Computed values

Compound  Space group  Functional  Formation energy [eV/atom]  experiment
GdNi  Cmcm  r²SCANh  -0.29  formation enthalpy = -0.314 eV/atom (powder, direct synthesis calorimetry)
hexagonal P4O10  R3c  BLYP  -1.90  formation enthalpy = -713.2 kcal/mol (hexagonal (H form), 298 K)